Simulation summary

With HSE06+D3, we obtain for cubic CaF₂ a θD of 517 K. When it is measured, the Debye temperature is 474 K (from Debye-type fit to thermal expansion).
Calculations on B1 RbCl with B3LYP yield a θD of 170 K. Experiment gives it a Debye temperature of 166.6 K (rock salt, 300 K, from elastic constants, Hill average of single-crystal elastic constants, ultrasonic pulse).
With HSEsol, we obtain for zinc-blende InP (F-43m) a θD of 312 K. Experimentally, it has a Debye temperature of 321 K (zincblende, 0 K).
Calculations on GdRh (Pm-3m) with PBE0 yield a θD of 247 K. Measurements on it find a Debye temperature of 198 K (CsCl type, polycrystal, calorimetric, heat pulse calorimetry).
Calculations on rutile CrO₂ (P4₂/mnm) with r2SCAN0 yield a θD of 853 K.
Calculations on rock-salt EuTe (Fm-3m) with r2SCANh yield a θD of 195 K. Measurements on EuTe (Fm-3m) find a Debye temperature of 189 K (single crystal, from elastic constants, from ultrasonic elastic constants at 77.6 K).
With HSE06+D3, we obtain for CsCl-type CsI a θD of 129 K. Experimentally, it has a Debye temperature of 127 K (CsCl type, 298 K).
With PBE0, we obtain for orthorhombic SnS (Pnma) a θD of 219 K. Experiment gives SnS (Pnma) a Debye temperature of 270 K (orthorhombic, 80 K).
With HSE06+D3, we obtain for NiYGe₃ (Cmmm) a θD of 433 K. Measurements on it find a Debye temperature of 236 K (from the heat capacity, on a single crystal).
Calculations on TmNi2B2C (I4/mmm) with HSEsol yield a θD of 462 K. Experimentally, TmNi2B2C (phase not stated) has a Debye temperature of 320 K (1.5 to 400 K, calorimetric, specific heat).
With DFT-HSE06, we obtain for BaMn2As2 (I4/mmm) a θD of 256 K. As measured, it has a Debye temperature of 246 K (tetragonal ThCr2Si2-type, calorimetric, low-temperature heat capacity).
With r2SCANh, we obtain for Mo₂BC (Cmcm) a θD of 742 K. When it is measured, the Debye temperature is 529 K (complex orthorhombic, calorimetric, nominal composition).